Formula, Space group, Case, experiment, Functional, Remark, Result
Ti3CN2, I4/mmm, "(001) surface, 12.7 Å film", -, DFT (LDA), -, vacuum work function 3.3 eV
TiHf2NbO8, C2/m, "neutral O-site vacancy (V(O)) (next to 1 Hf, 1 Nb and 1 Ti), supercell size: 36 atoms", -, DFT (LDA), -, density of states within about 0.4 eV of the Fermi energy 0.289 states/eV per atom
Li, Im-3m, "(110) surface, 14.6 Å film", -, DFT (r2SCAN), -, γ_surf 0.5 J/m2
Cu, I4/mmm, "neutral Cu interstitial, under -0.8% of biaxial strain in the (001) plane, 27-atom cell, from the pure elements", -, EAM (force field), -, formation enthalpy 4.2 eV
Ga2AsSb, P3m1, -, -, DFT (r2SCAN), -, cell parameter a 4.164 Å; c-axis lattice parameter 6.875 Å; crystallographic density Dx 5.408 g/cc; average distance from each atom to its closest neighbor 2.513 Å; average distance from Ga to its 4 nearest neighbors 2.561 Å
HfCoIrSi2, Cmme, "(110) face, slab thickness = 7.1 Å", -, DFT (PBEsol), -, density of states within about 0.2 eV of the Fermi energy 0.683 states/eV per atom; maximum atom-resolved spin moment 0.001 Bohr magnetons
matlockite-type PbFBr, -, -, "a = 4.18, c = 7.59 Å", DFT (PBEsol), -, cell parameter a 4.141 Å; c-axis lattice parameter 7.551 Å; crystallographic density Dx 7.851 g/cc; average distance from each atom to its closest neighbor 2.746 Å; minimum nearest-neighbour distance 2.537 Å
Al3GaP4, Cm, "(010) surface, 5.8 Å film", -, DFT (PBEsol), -, E_vac − E_CBM 4.6 eV
TlSe-type thallium indium disulfide, -, "(100) face, slab thickness = 15.5 Å", "bulk TlInS2 (monoclinic layered, C2/c): smallest direct gap = 2.28 eV (300 K, optical measurements)", HSE06@PBE, -, calculated Eg (direct) 1.611 eV
Si2GeN4, P1, "neutral N-site vacancy (V(N)) (site 8 of 16), supercell size: 28 atoms", -, DFT (PBE), -, calculated largest spacing between adjacent energy levels near the Fermi level 1.731 eV; calculated energy gap between occupied and unoccupied states 0.471 eV
4H-silicon carbide, P63mc, "B-for-Si substitution (B(Si)) (site 2 of 2), 1 out of 16", "undoped SiC (4H, P63mc): band gap = 3.3 eV (approximate)", DFT (r2SCAN), -, calculated largest spacing between adjacent energy levels near the Fermi level 2.331 eV; calculated energy gap between occupied and unoccupied states 0.000 eV
In3AlAs3Sb, R3m, "neutral Sb-on-As antisite (site 3 of 3), 32-atom cell, from the pure elements", -, MACE-MPA-0 (machine-learned potential), -, formation enthalpy 0.2 eV
Cd3ZnS4, P-43m, -, -, B3LYP, -, calculated largest spacing between adjacent energy levels near the Fermi level 2.672 eV; calculated energy gap between occupied and unoccupied states 2.672 eV
β-AlGaO3, -, "(100) face, slab thickness = 17.7 Å", -, HSE06@PBE, -, E_vac − E_CBM 3.4 eV
α-titanium trichloride, -, "two-dimensional structure, number of layers: 1", -, PBE+D3(BJ), -, ΔHf -1.7 eV/atom
CoIr, P4/mmm, -, -, DFT (r2SCAN), doubtful: it includes the strain energy of another functional's geometry, mixing energy relative to Ir and Co in the Fm-3m structure 109.9 meV atom⁻¹
NiSnAs2, R3m, "(11-20) face, slab thickness = 6.0 Å", -, DFT (PBE), -, ionization potential 4.5 eV
Sr3Al3Si2TaO14, P321, -, -, DFT (LDA), -, calculated largest spacing between adjacent energy levels near the Fermi level 4.546 eV; calculated energy gap between occupied and unoccupied states 4.546 eV
ScTaB2, Pmn21, -, -, PET-OMAD-S (machine-learned potential), -, VRH shear modulus G 146.4 GPa; isotropic Young's modulus in the Voigt–Reuss–Hill (VRH) scheme 346.2 GPa
Zn2SSe, P-4m2, "neutral antisite Zn on the S sublattice (Zn(S)), supercell size: 32 atoms", -, PBE+D3(BJ), doubtful, total spin moment per cell 1.997 Bohr magnetons
L12 Fe3Ge, -, -, -, PET-OMat-S (machine-learned potential), -, ΔHf -0.1 eV/atom
Li2CuVS4, P-42m, "Mo substituting for V, 1 in 4", -, PET-OMat-S+D3(BJ) (machine-learned potential), -, substitution energy 1.4 eV
Y2TaNbO8, P1, -, -, DFT (PBEsol), -, electron effective mass m* 1.44 m0
CdPb, R-3m, "(11-20) face, slab thickness = 6.8 Å", -, DFT (PBEsol), -, average distance from each atom to its closest neighbor 2.995 Å; slab thickness between the outermost nuclei 4.864 Å; minimum nearest-neighbour distance 2.976 Å